compound, symmetry, theory, modulus of rigidity [GPa], Young modulus [GPa], measured
Ni13 O16 Zn3, P4/mmm, r2SCAN+U, 102, 263, -
B2 F7 N1 O1, P1, r2SCAN+rVV10, 9, 24, -
Hf4Be4AlGe3, P-6m2, GGA-PBEsol, 97, 235, -
Al1 As2 Br1 Rb2 Zn1, P3m1, r2SCAN meta-GGA, 20, 49, -
Ag1 Bi1 S2, Pnma, r2SCAN meta-GGA, 11, 31, -
C1 Ta1 V1, P3m1, r2SCAN meta-GGA, 125, 322, -
Be2 O3 Zn1, Imm2, r2SCAN meta-GGA, 109, 276, -
Ir1 Mn1 Sn1, Cmcm, r2SCAN meta-GGA, 60, 157, -
Au2 Cr1 Fe1 O4, R-3m, r2SCAN+U, 56, 153, -
Ga1 Li6 N4 Sc1, I2_13, r2SCAN meta-GGA, 76, 184, -
Cl4 S1 Se1 Sn1 Zn2, Pcca, r2SCAN+rVV10, 12, 30, -
Al1 Bi1 Cd1 Mg1 Te2, P3m1, r2SCAN+rVV10, 17, 44, -
α-MoO3, Pnma, r2SCAN+rVV10, 49, 116, -
Ca2 Pd2 Sn1, C2/c, r2SCAN meta-GGA, 25, 65, -
GeAs4Se8, F-43m, r2SCAN+rVV10, 6, 18, -
La1 O4 Ta1, Pna2_1, r2SCAN meta-GGA, 70, 182, -
Hf2 N3 Ti2, C2/m, r2SCAN meta-GGA, 138, 346, -
B4 La1 W1, Pbam, r2SCAN meta-GGA, 177, 411, -
B5 Be1 Ti3, Pmma, r2SCAN meta-GGA, 240, 537, -
ordered Mg0.2Zn0.8O, I4/m, r2SCAN meta-GGA, 84, 219, -
C2 Hf1 Tl2 Zr3, P3m1, r2SCAN meta-GGA, 85, 208, -
Rb3K3BaHfNb6O21, P1, r2SCAN meta-GGA, 49, 130, -
Bi2 Mg3, P4_2/nmc, r2SCAN meta-GGA, 15, 40, "Bi2 Mg3 (P-3m1): shear modulus = 13.4 GPa (resonant ultrasound spectroscopy), Young's modulus = 36 GPa (by resonant ultrasound spectroscopy)"
Si1 Te1 Ti1, P4/nmm, r2SCAN+D4, 39, 93, -